DFT results

According to DFT (PBEsol), La2SO6 (space group C2/c) has a cell parameter a of 14.32 Å, a b-axis length of 4.260 Å, a lattice constant c of 8.329 Å, a volumetric mass density of 5.547 g/cm^3, an average distance from each atom to its closest neighbor of 1.880 Å and a conventional-cell β of 107.0 deg. As measured, it has a = 14.349, b = 4.285, c = 8.386 Å (powder, neutron and X-ray diffraction, on the paper's own axes) and a density of 5.58 g/cm³ (X-ray density). At the r2SCAN meta-GGA level, VW2N3 (space group Amm2) shows a cell parameter a of 2.797 Å, a b-axis length of 2.833 Å and a lattice constant c of 14.63 Å. According to DFT (PBE), CaSrCl$_4$ (space group R$\bar{3}$m, rhombohedral) has a cell parameter a of 4.887 Å, a lattice constant c of 23.75 Å, a volumetric mass density of 2.733 g/cm^3, an average distance from each atom to its closest neighbor of 2.938 Å and an avg. distance from Cl to its 4 NNs of 2.985 Å. At the r2SCAN meta-GGA level, CdCaSi$_2$O$_6$ (space group C2/c, monoclinic) shows a cell parameter a of 10.09 Å, a b-axis length of 9.430 Å and a lattice constant c of 5.275 Å.